First-principles data

| Formula | Space group | System | measured | Functional | Remark | Result |
|---|---|---|---|---|---|---|
| ReSeTe | P63mc, #186 | - | - | rev-vdW-DF2 | doubtful: it relaxed to a cell whose proportions differ from the given one's by over 8% | average DOS within approximately ±0.2 eV of the Fermi level 0.971 states/eV per atom |
| C2H6N10O2 | P-1, #2 | -2% biaxial strain in the (001) plane | - | B1WC | - | calculated Eg^dir 4.690 eV |
| indium gallium zinc oxide (InGaZnO4) | R3m, #160 | +1% biaxial strain in the (10-10) plane | - | mBJ | doubtful | direction-averaged hole mass mh (harmonic mean) 1.755 mₑ |
| C5H4As2O3Se2 | P-1, #2 | at 2 GPa | - | HSE06+D3 | doubtful | direction-averaged hole mass mh (harmonic mean) 1.799 mₑ |
| SrPdNiBiSb | P4/nmm, #129 | - | - | LDA | doubtful: it includes the strain energy of another functional's geometry | formation enthalpy -0.60 eV/atom |
| Ni3Pt4Cu intermetallic | P4/mmm, #123 | +1% uniaxial strain along [001] | - | PBEsol | - | E_strain 0.630 meV atom⁻¹; uniaxial normal stress (compression negative) 1.521 GPa |
| C7H6N4S3 | P-1, #2 | - | - | r²SCAN+D3(BJ) | doubtful: the cell isn't fully relaxed | direction-averaged hole mass mh (harmonic mean) 7.027 mₑ |
| IrRhPt4Al8 | P2/m | - | - | PBEsol | - | Debye temperature derived from elastic moduli 405.4 K |
| CaNiSi2 | Cmmm | - | - | HSE06 | - | average volume per atom 16.7 A^3/atom |
| γ-GaSe | - | at 1.5 GPa | GaSe (R3m) at ambient pressure: band gap 2.0 eV | DD-r²SCANH | - | calculated Eg^dir 2.004 eV |
| InGaAl4Se6 | Cm | +3.38% shear strain between [010] and [001] | - | DSH | - | calculated E_gap 2.80 eV |
| potassium copper hydride (KCuH3) | I4/mmm, #139 | on the lattice of KAuH3 | - | GW (G0W0@r²SCAN) | - | calculated E_gap 2.57 eV |